| Crystal | Space group | System | Theory | max. atomic spin moment m_s [Bohr magnetons] | lab value |
|---|---|---|---|---|---|
| iron(II,III) sulfide (Fe3S4) | F-43m, no. 216 | - | DFT (PBEsol) | 1.264 | Fe3S4 (Fd-3m): ordered moment = 3 μB (for Fe, 10 K, neutron powder diffraction) |
| AgCo2P2O8 | P2_1/c, no. 14 | - | r2SCAN meta-GGA | 2.780 | - |
| CrLi2Na2O4 | Cmcm, no. 63 | - | PBE+U | 1.990 | - |
| Sn2CoTi4 | I4/mcm, no. 140 | - | DFT (PBE) | 0.000 | - |
| erbium antimonide (ErSb) | Fm-3m, no. 225 | fixed ErAs cell | WC | 2.594 | unstrained ErSb (NaCl type): ordered moment = 7 μB (for Er, low temperature, neutron diffraction) |
| ZnNi3O4 | R-3m | -2% biaxial strain in the (0001) plane | PBEsol+U | 1.698 | - |
| sodium ferrite (NaFeO2) | R-3m, no. 166 | ferromagnetic order | rSCAN | 4.118 | NaFeO2 (β, Pna21): ordered moment = 4.2 μB (for Fe, 290 K) |
| Zn2Co9La | R-3m, no. 166 | - | DFT (PBE) | 1.590 | - |
| Ni2YGe | Pnma, no. 62 | - | DFT (PBE) | 0.000 | - |
| SrCrGe3O9 | Cc | - | r2SCAN meta-GGA | 2.060 | - |
| HfZr2MoO8 | Pmm2 | - | r2SCAN meta-GGA | 1.781 | - |
| VNaO2 | C2/m, no. 12 | - | PBE+U | 1.849 | ordered moment = 0.98 μB (powder, for V) |
| Eu5Ge2Bi2 | Cmce, no. 64 | - | PBE+U | 6.780 | - |
| CrCdCsF6 | Imma, no. 74 | - | r2SCAN meta-GGA | 2.860 | - |
| Ti2NbVS8 | Pmmm | +4.5% shear strain between [010] and [100] | HSE06 hybrid DFT | 1.457 | - |
| Sn2Co2SrO8 | P1, no. 1 | - | PBE+U | 3.020 | - |